Benchmark for C5H5NO3S (P21/c)

### Volume
| source | value | notes |
|---|---|---|
| r²SCAN+rVV10 | 9.41 Å³/atom | calculated |
| HSE06+D3 | 9.704 Å³/atom | calculated |
| MACE-MPA-0+D3(BJ) (machine-learned potential) | 10.28 Å³/atom | calculated |
| HSE06+D3(BJ) | 9.673 Å³/atom | calculated |
| PET-OMat-S+D3(BJ) (machine-learned potential) | 9.628 Å³/atom | calculated |
| rVV10 | 9.649 Å³/atom | calculated |
| r²SCAN+D3(BJ) | 9.508 Å³/atom | calculated |
| expt. | 10.26 Å³/atom | 298 K, diffraction |